Computed values

According to PBEsol, the (001) surface of orthorhombic LaScO3 (Pnma) (8.5 Å film) has a computed minimum vertical band gap of 3.596 eV. Experimentally, bulk LaScO3 (Pnma) has a band gap of 6.0 eV (onset of optical conductivity). According to PBE0, the (11-20) facet of ilmenite magnesium metatitanate (10.2 Å film) has a computed minimum vertical band gap of 5.268 eV. In experiments on bulk MgTiO3 (geikielite, R-3), the band gap is 3.7 eV. According to PBE, the (11-20) facet of trigonal AlBN2 (P3m1) (7.1 Å film) has a computed minimum vertical band gap of 2.429 eV. According to PBEsol, orthorhombic Pb3Se2Te (Immm) has a computed minimum vertical band gap of 0.351 eV. At the PBEsol level, the (010) facet of monoclinic ordered Mg0.25Zn0.75O (Cm) (8.1 Å film) shows a computed minimum vertical band gap of 1.717 eV. Measurements on Mg0.25Zn0.75O (alloy, P63mc) find a band gap of 3.83 eV (film, optical absorption). At the HSE06@PBE level, a free-standing 2D crystal of rhombohedral Bi2Te3 (bismuth(III) telluride) (R-3m) (3 layers) shows a computed minimum vertical band gap of 0.722 eV. Experiment gives bulk Bi2Te3 (R-3m) a smallest direct gap of 0.18 eV. According to PBE, trigonal In2O3 (indium sesquioxide) (P3_121) has a computed minimum vertical band gap of 0.505 eV. Measurements on In2O3 (bixbyite, Ia-3) find a band gap of 2.9 eV. According to r2SCAN+D3(BJ), chalcostibite copper antimony disulfide has a computed minimum vertical band gap of 1.037 eV. In experiments on it, the smallest direct gap is 1.6 eV (300 K, optical absorption). At the PBE+D3(BJ) level, a free-standing 2D crystal of monoclinic AgGaBr4 (silver gallium bromide) (C2/m) (1 layer) shows a computed minimum vertical band gap of 1.433 eV. According to PBEsol, the (010) surface of Sc4InN5 (Immm) (6.8 Å film) has a computed minimum vertical band gap of 0.749 eV. At the HSE06@PBE level, a free-standing 2D crystal of monoclinic ZrSSe (C2/m) (1 layer) shows a computed minimum vertical band gap of 1.748 eV. At the HSE06 level, the (110) facet of alpha-potassium tetrahydroborate (F-43m) (9.4 Å film) shows a computed minimum vertical band gap of 6.440 eV. At the PBE level, the (10-10) facet of WZ indium(III) phosphide (14.5 Å film) shows a computed minimum vertical band gap of 0.859 eV. Measurements on InP (P63mc) find a band gap of 1.42 eV (nanostructure, 300 K, photoluminescence). According to PBEsol0, the (010) facet of orthorhombic PbSn3O8 (lead tin oxide) (Cmmm) (6.9 Å film) has a computed minimum vertical band gap of 2.384 eV. At the HSE06 level, the (11-20) surface of CaCdAsBr (P-6m2) (4.8 Å film) shows a computed minimum vertical band gap of 2.744 eV. At the PBE0@PBE level, AlGaCl6 (C2) shows a computed minimum vertical band gap of 5.995 eV. According to HSE06, rhombohedral ordered Sc0.5Al0.5N (R-3m) has a computed minimum vertical band gap of 2.718 eV. According to LDA, a free-standing 2D crystal of α-stannous oxide (P4/nmm) (3 layers) has a computed minimum vertical band gap of 1.800 eV. In experiments on bulk SnO (P4/nmm), the smallest direct gap is 2.27 eV. According to HSE06, the (001) facet of orthorhombic Mg2ZnO3 (magnesium zinc oxide) (Immm) (13.6 Å film) has a computed minimum vertical band gap of 2.872 eV. According to LDA, a free-standing 2D crystal of orthorhombic PbSn3O4 (lead tin oxide) (Amm2) (2 layers) has a computed minimum vertical band gap of 1.716 eV. At the HSEsol level, trigonal In2AlAs3 (indium aluminum arsenide) (P3m1) shows a computed minimum vertical band gap of 0.706 eV. At the PBEsol level, InGaMgO4 (R3m) shows a computed minimum vertical band gap of 2.198 eV. At the LAK level, the (110) facet of AlSb (aluminum antimonide) (19.6 Å film) shows a computed minimum vertical band gap of 1.687 eV. In the lab, bulk AlSb (F-43m) shows a smallest direct gap of 2.3 eV (300 K). According to PBE+U, the (100) facet of rutile titania (9.2 Å film) has a computed minimum vertical band gap of 2.996 eV. As measured, bulk TiO2 (rutile, P42/mnm) has a smallest direct gap of 3.2 eV. At the LDA level, orthorhombic ScHO2 (Cmc2_1) shows a computed minimum vertical band gap of 4.332 eV. At the HSE06@PBE level, a free-standing 2D crystal of monoclinic ordered InTe0.25S0.25Se0.5 (Cm) (2 layers) shows a computed minimum vertical band gap of 1.600 eV. At the HSE06 level, rhombohedral GeSb2Se4 (R3m) (remark: doubtful: the step to a band edge, which was taken from another method's bands, may not hold here) shows a computed minimum vertical band gap of 0.374 eV. According to HSE06@PBE, the (110) surface of AlN (F-43m) (4.6 Å film) has a computed minimum vertical band gap of 3.421 eV. Experimentally, AlN (F-43m) has a smallest direct gap of 5.93 eV (film, spectroscopic ellipsometry). At the HSE06@PBE level, the (11-20) surface of Ge2STe (R3m) (6.0 Å film) shows a computed minimum vertical band gap of 1.094 eV. According to PBE+D3(BJ), the (100) facet of orthorhombic ordered In0.2Ga0.8As (Imm2) (8.3 Å film) has a computed minimum vertical band gap of 1.036 eV. Measurements on In0.2Ga0.8As (alloy, F-43m) find a band gap of 1.13 eV (film, 300 K, direct; epitaxial single crystal on (100) GaAs, n = 1e17-1e18 cm-3, electroreflectance). At the RPBE level, the (11-20) surface of InGaAsSb (R3m) (4.3 Å film) shows a computed minimum vertical band gap of 1.709 eV. At the revPBE level, the (11-20) facet of rhombohedral B2NP (R3m) (7.3 Å film) shows a computed minimum vertical band gap of 0.918 eV.